Computed values

1. InSnTe, Sb substituting for Sn in a sheet, 1 in 8: HSE theoretical max. energy gap near E<sub>F</sub> 0.863 eV, theoretical energy separation between the highest filled and lowest empty states 0.000 eV
2. Sn<sub>2</sub>OF<sub>5</sub> (space group C2/m, #12): HSE theoretical max. energy gap near E<sub>F</sub> 3.535 eV, theoretical energy separation between the highest filled and lowest empty states 3.535 eV
3. thortveitite-type indium digermanate (space group C2/m, #12), point defect Si<sub>Ge</sub>, dopant: Si, 10%: HSE theoretical max. energy gap near E<sub>F</sub> 3.967 eV, theoretical energy separation between the highest filled and lowest empty states 3.967 eV [experimental value: undoped In2Ge2O7 (C2/m): band gap 4.43 eV]
4. Ba<sub>6</sub>Ni<sub>5</sub>O<sub>15</sub> (space group R32, #155): M06-SX theoretical max. energy gap near E<sub>F</sub> 3.174 eV, theoretical energy separation between the highest filled and lowest empty states 3.174 eV, largest local spin magnetic moment μ<sub>spin</sub> 1.737 μB
5. HfSn2GeO8 (space group P-4m2): LDA theoretical max. energy gap near E<sub>F</sub> 1.266 eV, theoretical energy separation between the highest filled and lowest empty states 1.266 eV
6. RbNaAgSb (space group P2<sub>1</sub>/m, #11), point defect Rb<sub>i</sub><sup>×</sup>, 32 atoms per supercell: HSE theoretical max. energy gap near E<sub>F</sub> 1.069 eV, theoretical energy separation between the highest filled and lowest empty states 0.000 eV
7. KYGeS4 (space group P2_1): GGA-PBEsol theoretical max. energy gap near E<sub>F</sub> 2.296 eV, theoretical energy separation between the highest filled and lowest empty states 2.296 eV [experimental value: band gap 3.15 eV]
8. Ge<sub>7</sub>Si (space group Pm, #6), point defect Si<sub>Ge</sub><sup>×</sup> (site 6 of 7), 32 atoms per supercell: HSEsol theoretical max. energy gap near E<sub>F</sub> 0.511 eV, theoretical energy separation between the highest filled and lowest empty states 0.511 eV
9. Mg<sub>2</sub>Cd<sub>2</sub>ZnTe<sub>5</sub> (space group Cm, #8), point defect Se<sub>Te</sub> (site 1 of 5), 1 in every 15 substituted: DSH theoretical max. energy gap near E<sub>F</sub> 2.317 eV, theoretical energy separation between the highest filled and lowest empty states 2.317 eV
10. lead tetroxide (space group P4<sub>2</sub>/mbc, #135), point defect As<sub>O</sub> (site 2 of 2), 1 in every 16 substituted: HSE theoretical max. energy gap near E<sub>F</sub> 0.948 eV, theoretical energy separation between the highest filled and lowest empty states 0.948 eV, total spin moment m<sub>s</sub> of the cell 1 μB, largest local spin magnetic moment μ<sub>spin</sub> 0.341 μB [experimental value: undoped Pb3O4 (P42/mbc): band gap 2.1 eV (diffuse reflectance spectroscopy)]
11. copper(II) metasilicate (space group Pmma, #51), point defect P<sub>Si</sub>, dopant: P, 25%: HSE06+D3(BJ) (remark: not the ground state; doubtful: the run may have ended in a false, metastable or unconverged electronic or spin state) theoretical max. energy gap near E<sub>F</sub> 2.019 eV, theoretical energy separation between the highest filled and lowest empty states 0.000 eV, largest local spin magnetic moment μ<sub>spin</sub> 0.587 μB [experimental value: undoped CuSiO3 (dehydrated dioptase, R-3): band gap 3.52 eV (powder, 300 K, UV-VIS reflectance)]
12. BaBi2F12 (space group P-1), Cl substituting for F (site 4 of 6), 1 in 24: rVV10 theoretical max. energy gap near E<sub>F</sub> 5.101 eV, theoretical energy separation between the highest filled and lowest empty states 1.230 eV